First-principles data

We ran optB88-vdW on SiCN2 (Pmn21) (+3% biaxial strain in the (001) plane, other dimensions held) and found that its total energy per atom referenced to zero strain is 27.27 meV/atom and its mean biaxial stress (tension positive) is 14.72 GPa.
When Ir2ZrCa (P4/mmm) is calculated with SevenNet-l3i5 (machine-learned potential) (remark: without LO-TO splitting), the maximum zone-center phonon frequency (no LO-TO splitting) is 231 cm^-1.
When BaPdO3 (P63mc) (+2.4% uniaxial strain along [11-20]) is calculated with DFT-LDA, the average high-frequency dielectric constant is 5.604 and the directionally averaged long-wavelength refractive index is 2.367.
When Sc2TeS (P6_3/mmc) (on the lattice of Y2TeS) is calculated with HSE06 hybrid DFT, the theoretical VBM–CBM gap is 0.00 eV.
When Lu3La5O12 (Pm) is calculated with HSE06 hybrid DFT, the theoretical VBM–CBM gap is 3.73 eV.
When monoclinic WO3 (P2_1/c) (+2% uniaxial strain along [010]) is calculated with r2SCAN meta-GGA (remark: doubtful: the cells may differ in a second way, such as a distortion that only some of them made, so their differences needn't come from the stated change), the lowest zone-centre optic mode frequency (negative when imaginary) is 45.46 cm^-1.
When InTi2B6 (R-3m) is calculated with DFT (PBEsol), the C33 is 377.0 GPa, the C44 is 145.5 GPa, the Poisson's ratio (Hill) is 0.195, the longitudinal sound velocity vl (polycrystalline) is 9.036 km/s, the transverse elastic wave velocity in the polycrystal is 5.564 km/s and the θD from the mean sound velocity is 871.9 K.
We ran DFT-LDA on Mg5Zn (R32) and found that its electronic density of states near the Fermi level (within about 0.2 eV) is 0.316 states/eV per atom.
We ran DFT (PBEsol) on Ga6AsP3Sb2 (P1) and found that its theoretical Eg^dir is 0.494 eV.
We ran DFT (PBEsol) on VGaO4 (I-4) (remark: doubtful) and found that its direction-averaged hole mass mh (harmonic mean) is 4.459 m_0 and its Poisson's ratio (Hill) is 0.135.
We ran MACE-MPA-0 (machine-learned potential) on Ga4BAs5 (R3m) and found that its G_VRH is 35.69 GPa, its isotropic Young's modulus in the Voigt–Reuss–Hill (VRH) scheme is 91.70 GPa, its C11 is 123.4 GPa, its C12 is 49.62 GPa, its C13 is 38.37 GPa and its C33 is 139.4 GPa.
When TiP (P-6m2) is calculated with DFT (PBEsol), the lowest zone-centre optic mode frequency (negative when imaginary) is 342.7 cm^-1.
We ran SOGGA on YLa2Mg (P4mm) (+1.6% biaxial strain in the (001) plane, other dimensions held) and found that its lowest zone-centre optic mode frequency (negative when imaginary) is 67.20 cm^-1.
When monoclinic GaAlO3 is calculated with r2SCAN meta-GGA, the transverse elastic wave velocity in the polycrystal is 4.442 km/s and the θD from the mean sound velocity is 683.7 K.
When Ag3Au (Pmm2) is calculated with r2SCAN meta-GGA, the electronic density of states near the Fermi level (within about 0.2 eV) is 0.237 states/eV per atom and the ⟨vF⟩ is 12.11 10⁵ m/s.
When PtRb2 (Fm-3m) is calculated with HSE06 hybrid DFT, the ΔHf is 0.01 eV per atom.
When NaScBi2O6 (R3) (+3% biaxial strain in the (0001) plane) is calculated with r2SCAN meta-GGA (remark: doubtful), the ε(0) is 26.0.
When tetradymite-type Sb2SeTe2 (+2.25% shear strain between [1-100] and [0001]) is calculated with DFT-LDA (remark: without LO-TO splitting), the maximum zone-center phonon frequency (no LO-TO splitting) is 181 cm^-1. As measured, unstrained Sb2SeTe2 (rhombohedral tetradymite-type, R-3m) has a highest zone-centre phonon of 168 cm⁻¹ (300 K, polarised micro-Raman).
We ran WC on Al6GaCuLa2 (P4mm) and found that its theoretical VBM–CBM gap is 0.00 eV.
We ran r2SCAN meta-GGA on AlGa4BN6 (R3) (+2% uniaxial strain along [0001], other dimensions held) (remark: without LO-TO splitting) and found that its maximum zone-center phonon frequency (no LO-TO splitting) is 777 cm^-1.
When AgSrI2Br (C2) is calculated with r2SCAN+D3(BJ), the theoretical VBM–CBM gap is 3.20 eV.
We ran DFT (PBEsol) on Mg5ZnTe3Se3 (R3) and found that its cell volume per atom is 28.8 Å³ per atom.
We ran DFT-LDA on NiAlF6 (R-3) and found that its net spin moment is 0.12 Bohr magnetons per atom.
When TiZrHfN2 (R3m) is calculated with DFT (PBEsol), the ΔHf is -1.58 eV per atom.
We ran PET-MAD-S 1.6 (machine-learned potential) on ZnAgRbSe2 (Cmme) and found that its cell volume per atom is 28.0 Å³ per atom.
When InLa3S (Pm-3m) is calculated with r2SCAN meta-GGA (remark: without LO-TO splitting), the maximum zone-center phonon frequency (no LO-TO splitting) is 353 cm^-1.
When Ta4N3 (I4/mmm) is calculated with r2SCAN meta-GGA, the phonon-limited basal-plane resistivity at 300 K is 26.14 micro-ohm cm, the phonon resistivity ρph parallel to c at T = 300 K is 48.16 micro-ohm cm, the electron-phonon coupling parameter is 0.806 and the conduction-electron mean free path at 300 K is 4.592 nm.
When Au2LiNaF8 (C2/m) (+3.6% biaxial strain in the (001) plane, other dimensions held) is calculated with PBE0, the theoretical Eg^dir is 5.389 eV, the total energy per atom referenced to zero strain is 7.937 meV/atom and the mean biaxial stress (tension positive) is 2.135 GPa.
When IrAs2 (P21/c) (on the lattice of CoAs2) is calculated with r2SCAN meta-GGA, the mean distance to the closest neighbouring atom is 2.337 Å and the average nearest-neighbor distance at the 6-coordinate Ir site is 2.375 Å.
We ran HSE06 hybrid DFT on Mg2SiSn (I4/mmm) and found that its theoretical VBM–CBM gap is 0.00 eV.
We ran DFT (PBEsol) on Bi2Pb4O (I4/mmm) and found that its bulk modulus B0 is 52 GPa.
We ran DFT (PBEsol) on Al3InPAs3 (Pmm2) (remark: doubtful) and found that its ε(0) is 12.5.